Calculations on Bi1 Ca1 Cr2 Mg28 O32 (space group Cm) with HSE06 yield a volume of 9.9 Å^3/atom.

With HSE06, we obtain for Al1 Ba1 Ga1 O4 (space group C2) a volume of 15.4 Å^3/atom.

Calculations on Ga1 Y3 (space group Pm3̄m) with r²SCAN yield a volume of 26.8 Å^3/atom.

Calculations on AgMg2GaS4 (space group I-42m) with HSE06 yield a volume of 22.2 Å^3/atom.

With r²SCAN, we obtain for Pd3 S2 Tl2 (space group R3̄m) a volume of 20.2 Å^3/atom.

With r²SCAN, we obtain for Ag1 Cu1 Ge1 Hg1 S4 (space group I4̄) a volume of 21.4 Å^3/atom.

Calculations on Al5 La2 O24 Sr6 Ta3 (space group R3̄m) with r²SCAN yield a volume of 11.6 Å^3/atom.

With r²SCAN, we obtain for O48 Pb16 Pd1 Ti15 (space group I4mm) a volume of 13.0 Å^3/atom.

Calculations on Ag1 Al1 Ge1 Se4 (space group I4̄) with r²SCAN yield a volume of 25.4 Å^3/atom.

With r2SCAN+rVV10, we obtain for Ge1 Na1 Sb1 Te3 (space group Cm) a volume of 30.0 Å^3/atom.

Calculations on As1 Bi2 S2 (space group P1̄) with rev-vdW-DF2 yield a volume of 28.0 Å^3/atom.

Calculations on B2 V3 (space group P4/mbm) with r²SCAN yield a volume of 9.8 Å^3/atom. Experiment gives it a volume of 10.02 Å³/atom (diffraction).